Simulation summary

HSE06 predicts that Tl2Zn5Te6 (space group P-4m2) has a calculated minimum vertical gap between the valence and conduction bands of 1.40 eV.

HSE06 predicts that AuGaO₂ (space group #194) has a calculated minimum vertical gap between the valence and conduction bands of 2.69 eV and a calculated band gap in the presence of spin-orbit coupling of 0.98 eV.

HSE06 predicts that Sm₂MgHfO₆ (space group #14) (remark: 4f levels left out) has a calculated minimum vertical gap between the valence and conduction bands of 6.39 eV.

HSE06 predicts that SrAg3F6 (space group Cmmm) has a calculated minimum vertical gap between the valence and conduction bands of 1.43 eV.

HSE06 gives BaCdSiTe₄ (space group #125) a calculated minimum vertical gap between the valence and conduction bands of 1.89 eV and a calculated band gap in the presence of spin-orbit coupling of 1.47 eV.

HSE06+D3 gives anti-CdCl2-type Cs₂O a calculated minimum vertical gap between the valence and conduction bands of 3.19 eV, a calculated band gap in the presence of spin-orbit coupling of 2.45 eV, a density of 5.08 g cm⁻³ and a decomposition energy (negative if stable) of -155 meV per atom. In the lab, it shows a smallest direct gap of 2.2 eV (powder, 4.2 K, optical absorption), a band gap of 2.0 eV (n-type) and a density of 4.65 g/cm³ (hexagonal, 298 K).

HSEsol predicts that YAgBr₄ (space group #65) has a calculated minimum vertical gap between the valence and conduction bands of 3.30 eV, a density of 4.58 g cm⁻³ and a decomposition energy (negative if stable) of 33 meV per atom.

HSE06 gives (AsH₃)(H₂S)₃(As₄S₄)₄ (space group #1) a calculated minimum vertical gap between the valence and conduction bands of 2.52 eV.

HSE06 predicts that BaTa₂O₆ (space group #55) has a calculated minimum vertical gap between the valence and conduction bands of 5.08 eV and a calculated band gap in the presence of spin-orbit coupling of 4.45 eV. When BaTa2O6 (orthorhombic) is measured, the band gap is 4.1 eV. When BaTa2O6 (tetragonal, P4/mbm) is measured, the band gap is 3.8 eV.

HSE06 predicts that Ba₄As₂Te (space group #122) has a calculated minimum vertical gap between the valence and conduction bands of 1.76 eV.

HSE06 predicts that CaHfTa2O8 (space group C2/c) has a calculated minimum vertical gap between the valence and conduction bands of 5.98 eV, a density of 7.91 g cm⁻³ and a decomposition energy (negative if stable) of 11 meV per atom.

r2SCAN+rVV10 gives NaOH·H₂O (space group #29) a calculated minimum vertical gap between the valence and conduction bands of 4.81 eV.

HSE06 predicts that clinopyroxene MgGeO₃ (space group #15) has a calculated minimum vertical gap between the valence and conduction bands of 4.78 eV, a density of 4.40 g cm⁻³ and a decomposition energy (negative if stable) of -15 meV per atom. Experiment gives MgGeO3 (Pbca) an optical gap of 5.68 eV (polycrystal, 295 K, diffuse reflectance). Experiment gives MgGeO3 (ilmenite, R-3) a density of 4.97 g/cm³.

r2SCAN predicts that SrLa₂Ga₂O₇ (space group #40) has a calculated minimum vertical gap between the valence and conduction bands of 3.99 eV.

HSE06 predicts that CsKSi2 (space group I41/acd) has a calculated minimum vertical gap between the valence and conduction bands of 1.96 eV.

r2SCAN gives Na₂CuP (space group #63) a calculated minimum vertical gap between the valence and conduction bands of 1.01 eV.

HSE06 predicts that KLa₂SbTe₂ (space group #164) has a calculated minimum vertical gap between the valence and conduction bands of 1.67 eV and a calculated band gap in the presence of spin-orbit coupling of 0.78 eV.

HSE06 gives SrMnO₄ (space group #14) a calculated minimum vertical gap between the valence and conduction bands of 1.76 eV.

r2SCAN+rVV10 predicts that Li₂TeO₄ (space group #15) has a calculated minimum vertical gap between the valence and conduction bands of 2.97 eV.

r2SCANh predicts that chalcopyrite CuAlS₂ (space group #122) has a calculated minimum vertical gap between the valence and conduction bands of 3.01 eV and a density of 3.49 g cm⁻³. Experimentally, it has a band gap of 3.6 eV (chalcopyrite) and a density of 3.47 g/cm³ (chalcopyrite).

HSE06 gives GeO₂ (space group #15) a calculated minimum vertical gap between the valence and conduction bands of 5.48 eV and a density of 4.10 g cm⁻³. In experiments on GeO2 (amorphous, vitreous), the density is 3.637 g/cm³ (298 K). In experiments on GeO2 (rutile, P42/mnm), the band gap is 4.68 eV (10 K, optical absorption).

HSE06 predicts that AcTaO₄ (space group #13) has a calculated minimum vertical gap between the valence and conduction bands of 5.77 eV.

HSE06 predicts that La₁₆O₂₃(O₂) (space group #1) has a calculated minimum vertical gap between the valence and conduction bands of 4.92 eV and a calculated band gap in the presence of spin-orbit coupling of 4.85 eV.

HSE06 gives W₃Te₂Se₄ (space group #63) a calculated minimum vertical gap between the valence and conduction bands of 1.72 eV and a calculated band gap in the presence of spin-orbit coupling of 1.26 eV.